| Compound | Space group | Case | Method | Remark | Result | lab value |
|---|---|---|---|---|---|---|
| PtV2S2Se4 | C2/m, #12 | - | r2SCAN+D3(BJ) | - | volume per atom 19.1 Å^3/atom | - |
| WRu5Al4 | P4/mmm, #123 | - | PET-OMAD-S (machine-learned potential) | - | frequency of the lowest Γ-point optical mode (negative values denote imaginary frequencies) 72.07 cm-1 | - |
| LuTi2Ir2 | I4/mmm, #139 | - | PET-OMat-S (machine-learned potential) | - | c44 29.41 GPa; polycrystalline Poisson's ratio ν (Hill average) 0.387; aggregate compressional wave velocity V_P 4.158 km s⁻¹; aggregate shear-wave velocity V_S 1.786 km s⁻¹; Θ_D (elastic) 224.8 K | - |
| Li2ThBi2 | P-3m1, #164 | - | PET-OMat-S (machine-learned potential) | - | B_0 35 GPa | - |
| Ti6NbAl5 | P2/m, #10 | - | r2SCAN | - | near-Fermi-level density of states (DOS, window half-width ≈ 0.4 eV) 0.770 states/eV per atom | - |
| Ca6Cd2N | Fm-3m, #225 | (111) in-plane biaxial strain of +1% | PBEsol+D3(BJ) | - | near-Fermi-level density of states (DOS, window half-width ≈ 0.2 eV) 0.830 states/eV per atom | - |
| MoCuCo | P2_1/m, #11 | - | HSEsol | - | near-Fermi-level density of states (DOS, window half-width ≈ 0.2 eV) 0.229 states/eV per atom | - |
| La5AgSe8 | I-4, #82 | - | HSE06 | - | calculated band gap 2.23 eV | - |
| tetragonal CaTiO3 | I4/mcm, #140 | +1.5% [110] uniaxial strain | HSE06 | doubtful | electron band mass 0.77 mₑ | - |
| ordered Sn2HgS1.5Te1.5 | Pm, #6 | at 3 GPa | HSE06 | - | calculated minimum direct band gap 0.957 eV | - |
| Sc2Zn | I4/mmm, #139 | - | PET-OMat-S (machine-learned potential) | - | G_H 33.44 GPa; Hill Young's modulus E_H 84.82 GPa; c11 92.19 GPa; c12 42.62 GPa; c13 48.87 GPa; c33 83.83 GPa | - |
| Sr3As2 | Fdd2, #43 | - | optB86b-vdW | doubtful: it includes the strain energy of another functional's geometry | total energy with respect to the P-3m1 structure 93.99 meV per atom | - |
| MgLi2PbS4 | I-42m, #121 | - | r2SCAN-L | - | E_f -1.05 eV/atom | - |
| NbW4CrN6 | P-6m2, #187 | spin polarization neglected | SCAN | doubtful: it includes the strain energy of another functional's geometry | energy relative to the FM-initialized state -252.8 meV per Cr atom | - |
| Na2CrF6 | P-3, #147 | - | PBE+U | - | max. atomic spin moment m_s 2.020 Bohr magnetons | - |
| C18H10Cl2O2S2 | P-1, #2 | - | r2SCAN+D4 | - | calculated band gap 1.43 eV | optical gap 2.08 eV (295 K, optical spectroscopy) |
| Ti4CoCu8Al3 | P4/mmm, #123 | (001) biaxial strain, ε_∥ = +1.6%, ε_⊥ = 0 | r2SCAN | doubtful | strain energy per atom 6.176 meV per atom; average in-plane normal stress (+ tensile, − compressive) 4.432 GPa | - |
| CdAuF5 | P-1, #2 | same cell size and shape as CaAuF5 | PBEsol | - | Θ_D (elastic) 183.2 K | - |
| TiNi3Al5 | Imm2 | - | PBEsol | - | near-Fermi-level density of states (DOS, window half-width ≈ 0.2 eV) 0.581 states/eV per atom | - |
| CoPd5 | Cmmm, #65 | at 5 GPa | PBEsol | - | near-Fermi-level density of states (DOS, window half-width ≈ 0.2 eV) 1.388 states/eV per atom; spin polarization P close to the Fermi level -52.17 %; max. atomic spin moment m_s 2.084 Bohr magnetons | - |
| MgHgTe2 | Aem2 | - | r2SCAN | - | volume per atom 34.6 Å^3/atom | - |
| Ti3Rh2In3 | P-62m, #189 | - | WC | doubtful: it includes the strain energy of another functional's geometry | E_f -0.51 eV/atom | - |
| Pb2CuWO6 | C2/m, #12 | - | MS2 | doubtful: it includes the strain energy of another functional's geometry | E_f -1.51 eV/atom | - |
| C4H9N7 | P21/m | at 8 GPa | HSE06+D3(BJ) | - | calculated band gap 5.72 eV | - |